Computed values

DFT (r2SCAN) gives Cl6 Cs1 Na1 Rb1 Y1 (space group F-43m) an E_form of -2.44 eV per atom. r2SCAN50 predicts that 3R-MoS2 (space group R3m) (+1.5% shear strain between [1-100] and [0001]) has a theoretical VBM–CBM gap of 3.64 eV. DFT (r2SCAN) gives ThCuPO (space group P4/nmm) a volume per atom of 15.7 Å³/atom. DFT (LDA) predicts that Al1 Nb4 (space group Fmmm) has a mean density of states in a window of roughly ±0.2 eV centred on E_F of 0.980 states/eV per atom. DFT-PBEsol gives Cd2 Hf7 O16 (space group R-3) an E_form of -3.22 eV per atom. MACE-MPA-0 (machine-learned potential) gives Mn1 Rh2 Ti1 (space group P4/mmm) (remark: not the ground state) a frequency of the lowest Γ-point optical mode (negative values denote imaginary frequencies) of 130.3 cm^-1. DFT-PBEsol gives FeCu2 (space group P21/m) (on the lattice of FeIr2) a theoretical VBM–CBM gap of 0.00 eV. DFT-PBEsol gives Fe2 Pt1 (space group C2/m) (at 9 gigapascals) a volume per atom of 12.3 Å³/atom. DFT-PBEsol predicts that Co1 Pd6 Pt1 Si8 (space group Pm) has a mean density of states in a window of roughly ±0.4 eV centred on E_F of 0.267 states/eV per atom. hybrid DFT (HSE06) gives strontium orthosilicate (space group I4/mmm) a calculated density of 5.289 g/cc, an average nearest-neighbor distance of 2.027 angstrom, a cell parameter a of 3.703 angstrom, a unit-cell edge length c of 12.24 angstrom and an average distance from the Si site to its 6 nearest neighbors of 1.831 angstrom. When Sr2SiO4 (orthorhombic, Pnma) is measured, the density is 4.5 g/cm³ (298 K). hybrid DFT (HSE06) predicts that Ga2AlAs3 (space group Cm) has a theoretical minimum direct energy gap of 1.502 eV and a total energy with respect to the Cmc21 configuration with 33% unlike-atom pairs of 0.437 meV/atom. GW (G₀W₀@PBEsol) predicts that iodine (space group I4/mmm) (at 4 gigapascals) has a mean density of states in a window of roughly ±0.2 eV centred on E_F of 0.435 states/eV per atom and a ⟨v_F⟩ of 13.86 10⁵ m/s. DFT-PBEsol predicts that Mo1 O6 Sr1 Te1 (space group P312) has a calculated density of 5.117 g/cc, an average nearest-neighbor distance of 2.023 angstrom, a cell parameter a of 5.402 angstrom, a unit-cell edge length c of 5.228 angstrom and an average distance from the Mo site to its 6 nearest neighbors of 1.938 angstrom. DFT (r2SCAN) gives Ga1 N6 Sc2 Y3 (space group Pmm2) a volume per atom of 12.8 Å³/atom. r2SCAN+D3(BJ) predicts that CsMg3CdP3 (space group Pmm2) has an E_form of -0.69 eV per atom. DFT-PBEsol gives Cu2 O5 Se2 Sr3 Y2 (space group I4/mmm) a volume per atom of 17.4 Å³/atom. hybrid DFT (HSE06) gives cuprous ferrite (space group P6_3/mmc) (parallel (FM) spin order) a magnetic moment per atom of 0.25 μB/atom. As measured, CuFeO2 (delafossite, rhombohedral, R-3m) has a saturation moment per atom of 1.25 μB (powder, in a saturating field, 8 K, pulsed-field magnetization). HSE06+D3(BJ) gives C8H6I4 (space group P-1) (at 4.5 gigapascals) a theoretical minimum direct energy gap of 3.239 eV and a hole effective mass m_h* harmonically averaged over directions of 0.751 m0. hybrid DFT (HSE06) predicts that As1 Nb2 P7 Ta2 (space group P1) (remark: doubtful: it includes the strain energy of another functional's geometry) has an E_form of -0.79 eV per atom. TM predicts that NiGaPb2O6 (space group R3) has a mean density of states in a window of roughly ±0.2 eV centred on E_F of 0.307 states/eV per atom, a spin polarization near the Fermi level of 7.03 % and a maximum site-projected spin moment of 1.605 Bohr magnetons. PBEsol+SOC gives Al3 Co4 Ti1 (space group I4/mmm) (at 12 gigapascals) a theoretical VBM–CBM gap of 0.00 eV. TPSS predicts that CsNO2 (space group P3121) has a volume per atom of 21.9 Å³/atom. DFT-PBEsol predicts that Fe6 Mn1 (space group C2/m) (+1% [010] uniaxial strain) (remark: not the ground state; doubtful) has a maximum first-shell bond length around iron of 2.436 angstrom and a mean lateral strain ε_lat of -0.243 %. hybrid DFT (HSE06) gives Ni3 Sb1 (space group P6_3/mmc) (at 5 gigapascals) a theoretical VBM–CBM gap of 0.00 eV. DFT (r2SCAN) predicts that Cu4 Ir1 Ti1 (space group F-43m) ((001) in-plane biaxial strain of -1.2%) has a volume per atom of 12.3 Å³/atom. Stillinger-Weber (force field) predicts that Hg3ZnS4 (space group Amm2) (remark: without LO-TO splitting) has a highest optical phonon frequency at Γ of 416 cm^-1. HSE12s gives Hf2TlC MAX phase (-1.5% [0001] uniaxial strain) a mean density of states in a window of roughly ±0.2 eV centred on E_F of 0.183 states/eV per atom. DFT (r2SCAN) gives AgCu2Al (space group Pm) (+2.4% uniaxial strain along [010]) a volume per atom of 13.8 Å³/atom. DFT-PBEsol gives Ag1 Co3 In2 Ni2 (space group R3m) a mean density of states in a window of roughly ±0.2 eV centred on E_F of 1.301 states/eV per atom, a spin polarization near the Fermi level of -65.94 % and a maximum site-projected spin moment of 1.343 Bohr magnetons. DFT-PBEsol predicts that As2 Au1 Cs5 (space group R-3m) (remark: doubtful) has an ε(0) of 17.2. r2SCAN+D3(BJ) predicts that thiourea (CH4N2S) (space group Pnma) (+2.4% uniaxial strain along [001], other dimensions held) has an average electron effective mass of 1.42 m0. DFT (r2SCAN) gives Ba2 Se3 Sr2 Te1 (space group Pmmm) (under biaxial strain of +2% in the (001) plane, other dimensions fixed) a hole effective mass m_h* harmonically averaged over directions of 0.481 m0, a strain-induced change in total energy of 7.592 meV/atom and an average in-plane stress (σ_xx + σ_yy)/2 (tensile > 0) of 1.686 GPa.